{"formula": "MgZn2Si3N6", "sg": "Cm", "xc": "PBE+D3", "remark": "doubtful: it includes the strain energy of another functional's geometry", "energy of mixing from ZnSiN2 and MgSiN2 in the R3m structure [meV/atom]": -8.411}
{"formula": "GeSb2Te4 (GST124)", "sg": "R3m", "case": "2D form, 2L", "xc": "r2SCAN+rVV10", "mean distance to the nearest neighbour [Å]": 2.966, "height between the outermost atoms [Å]": 25.20, "mean spacing of the layers [Å]": 14.15}
{"formula": "Ag3NbS4", "sg": "P-43m", "xc": "PBEsol", "remark": "doubtful", "electron effective mass [m_e]": 1.34}
{"formula": "In4Te2SeS", "sg": "P3m1", "case": "P substituting for S, 1 in 4", "xc": "PET-OMat-S+D3(BJ) (machine-learned potential)", "substitution energy [eV]": 1.43}
{"formula": "PdSeO3", "sg": "P21/m", "case": "sheet, 1 layer", "xc": "LDA", "ionization potential [eV]": 5.47}
{"formula": "Be3ZnO4", "sg": "Amm2", "xc": "SevenNet-0 (machine-learned potential)", "bulk modulus [GPa]": 167}
{"formula": "K2OsBr6", "sg": "Fm-3m", "case": "Cl substituting for Br, 1 in 24", "xc": "PBEsol", "spin polarisation near the Fermi level [%]": -62.57, "net spin moment of the cell [μB]": 8, "largest spin moment on one atom [μB]": 1.295}
{"formula": "(11-20)-oriented HfMoFe2Sb2 surface", "sg": "R3m", "case": "8.4-Å-thick slab", "xc": "RPBE+U", "remark": "doubtful: it includes the strain energy of another functional's geometry", "surface energy [J/m2]": 1.61}
{"formula": "Sr3ZrTiRuO9", "sg": "P3m1", "xc": "PBE", "remark": "doubtful: it includes the strain energy of another functional's geometry", "energy of mixing from Sr3Ti2RuO9 and Sr3Zr2RuO9 in the P-3m1 structure [meV/atom]": 1.243}
{"formula": "perovskite BaZrS3", "sg": "Pnma", "xc": "PBEsol", "lattice constant a [Å]": 7.074, "lattice constant b [Å]": 9.919, "lattice constant c [Å]": 6.938, "experiment": "a = 7.053, b = 9.973 Å (orthorhombic distorted perovskite (GdFeO3 type), powder, Pnma setting, X-ray diffraction, on the paper's own axes)"}
{"formula": "(100)-oriented ordered ZnS0.6Se0.4 surface", "sg": "C2", "case": "13.0-Å-thick slab", "xc": "PBEsol", "calculated smallest direct gap [eV]": 1.384}
{"formula": "inverse spinel magnesium orthostannate", "sg": "Imma", "case": "Al on the Sn site (AlSn), 1 in every 4 substituted", "xc": "PBE", "lattice constant a [Å]": 6.028, "lattice constant b [Å]": 6.205, "lattice constant c [Å]": 8.677, "mean distance from the doped site to its 6 nearest neighbours [Å]": 1.969, "change in volume per atom [%]": -3.028}
{"formula": "TeSe", "sg": "C2", "case": "(100) surface, 16.7 Å film", "xc": "PBEsol", "ionization potential [eV]": 5.06}
{"formula": "ordered Zr0.5Ti0.5O2", "sg": "Pmc2_1", "xc": "GLLB-SC", "calculated band gap [eV]": 5.06, "experiment": "Zr0.5Ti0.5O2 (alloy, Pbcn): band gap = 3.65 eV (diffuse reflectance at room temperature)"}
{"formula": "(100)-oriented ordered Mg0.2Zn0.8S surface", "sg": "Imm2", "case": "7.6-Å-thick slab", "xc": "PBEsol", "surface energy [J/m2]": 0.53}
{"formula": "(100)-oriented LiFeP surface", "sg": "P4/nmm", "case": "9.1-Å-thick slab", "xc": "r2SCAN", "remark": "doubtful", "work function [eV]": 4.33}